First-principles data

SevenNet-l3i5 (machine-learned potential) predicts that MnFe2Pt4Pd5 (space group Pmmm) has a volume of 14.9 Å³/atom. DFT-PBEsol gives KPdIn (space group F-43m) (at a pressure of 1.5 GPa) a volume of 26.0 Å³/atom. PBE+D3 gives Sb2Te3 (space group R-3m) (at a pressure of 2 GPa) a volume of 31.3 Å³/atom. As measured, Sb2Te3 (R-3m) at ambient pressure has a volume of 31.97 Å³/atom (302 K, diffraction). DFT-r2SCAN predicts that antifluorite Li2S (space group Fm-3m) (+3.6% biaxial strain in the (110) plane) has a volume of 16.5 Å³/atom. Experiment gives unstrained Li2S (Fm-3m) a volume of 15.62 Å³/atom (diffraction). DFT-PBEsol gives HfTiV2O8 (space group Cmm2) (under biaxial strain of +1% in the (010) plane) a volume of 10.7 Å³/atom. DFT-PBE predicts that ScFe2 (space group Fd-3m) has a volume of 14.0 Å³/atom. Experiment gives ScFe2 (Fd-3m) a volume of 14.53 Å³/atom (diffraction). PBE+D3(BJ) predicts that B4NPAs2 (space group Pmm2) has a volume of 14.8 Å³/atom. DFT-PBE gives Li2SrTa2S7 (space group I4/mmm) a volume of 20.9 Å³/atom. r2SCAN+rVV10 gives Pt6GeSi2 (space group P31m) (under biaxial strain of +2.25% in the (0001) plane) a volume of 15.1 Å³/atom. DFT (LDA) gives InAlO2 (space group I4mm) (at 8 GPa) a volume of 13.9 Å³/atom. RPBE predicts that hexagonal close-packed Ti has a volume of 18.0 Å³/atom. As measured, it has a volume of 17.66 Å³/atom (diffraction). DFT-PBEsol predicts that CaNb2O6 (space group R3) has a volume of 12.7 Å³/atom. Measurements on CaNb2O6 (Pbcn) find a volume of 12.41 Å³/atom (diffraction). DFT-r2SCAN gives HfZn (space group Pm-3m) a volume of 17.7 Å³/atom. MACE-MPA-0 (machine-learned potential) predicts that Sc2Sn2O7 (space group Fd-3m) has a volume of 12.1 Å³/atom. PET-OMAD-S+D3(BJ) (machine-learned potential) gives CuAu-I ordered InGaAs2 (space group P-4m2) a volume of 24.6 Å³/atom. DFT (LDA) predicts that InLiO (space group P4/mmm) (under biaxial strain of +1.6% in the (110) plane) has a volume of 12.9 Å³/atom.